Computed values

DFT (PBEsol) run on rhombohedral HfZr4N5 [R-3m] finished: lattice constant a = 3.212 Å, c-axis length = 39.34 Å
DFT (PBEsol) run on tetragonal Ba3In2O6 [I4/mmm] finished: lattice constant a = 4.188 Å, c-axis length = 21.42 Å [experimental value: a = 4.192, c = 21.689 Å (diffraction)]